According to DFT-PBE, an ultrathin sheet of WV2MoO10 (space group P-4) (2-layer) has a max. atomic spin moment m_s of 0.914 Bohr magnetons. At the DFT-PBE level, a neutral S vacancy (next to 2 Hf and 1 Ta) in HfTaS2Se2 (space group Pm) (24-atom cell) shows an electronic density of states near the Fermi level (within about 0.4 eV) of 0.396 states/eV per atom. According to PBE+D3(BJ), an ultrathin sheet of Hf2ZrSe6 (space group P-31m) (1L) has a cleavage energy E_cl of 0.44 J m⁻². According to DFT-PBE, In2AlSb3 (100) (space group I-4m2) (thickness t = 6.9 Å) has an E_vac − E_CBM of 4.48 eV. According to HSE06@PBE, a neutral O vacancy (VO) (site 5 of 5) in LaAs3O9 (space group C2221) (26 atoms per supercell) has a calculated largest spacing between adjacent energy levels near the Fermi level of 4.552 eV and a calculated ε(lowest unoccupied) − ε(highest occupied) of 4.552 eV. According to DFT-PBEsol, TaNbO5 (010) (space group P21/m) (thickness t = 9.6 Å) has a surface energy σ of 0.80 J m⁻². At the DFT-PBE level, ScTaB2 (100) (space group Pmn21) (thickness t = 7.8 Å) shows a work function Φ of 3.23 eV. According to DFT-PBEsol, HfPtSi (010) (space group Pnma) (thickness t = 3.9 Å) has a nearest-neighbor distance averaged over all atoms of 2.532 Å, a z_max − z_min of the slab's atomic positions of 2.491 Å and a shortest nearest-neighbor distance of 2.465 Å. At the DFT-PBE level, Cd3SeTe2 (010) (space group Imm2) (thickness t = 6.9 Å) shows a surface energy σ of 0.23 J m⁻². At the TPSS level, AlBN2 (11-20) (space group P3m1) (thickness t = 8.6 Å) shows an ionisation energy of 5.10 eV. At the DFT-PBE level, ThCr2Si2-type SrCo2P2 (101) (space group I4/mmm) (thickness t = 3.5 Å) shows a max. atomic spin moment m_s of 0.682 Bohr magnetons. At the DFT-PBEsol level, M'-YTaO4 (space group P2/c) shows a mean atomic volume of 12.1 Å3/atom. When it is measured, the volume is 12.22 Å³/atom (diffraction). According to LAK, demicheleite-(I) (BiSI) (space group Pnma) (remark: doubtful: it includes the strain energy of another functional's geometry) has a ΔH_f of -0.57 eV/atom. Experimentally, BiSI (Pnma) has a formation enthalpy of -120 kJ/mol, or -0.42 eV per atom (at 298 K, by electromotive force measurements). At the DFT-PBEsol level, MgZnAl4S8 (space group F-43m) shows a mean atomic volume of 18.2 Å3/atom. At the DFT-PBEsol level, ordered W0.5Mo0.5Si2 (space group Cmme) shows a mean atomic volume of 13.3 Å3/atom. According to DFT-PBE, a (001) film of W2Mo5 (about 10 Å thick ({411} on the underlying cubic axes), with Ta for the outermost Mo) has an electronic density of states near the Fermi level (within about 0.2 eV) of 0.875 states/eV per atom.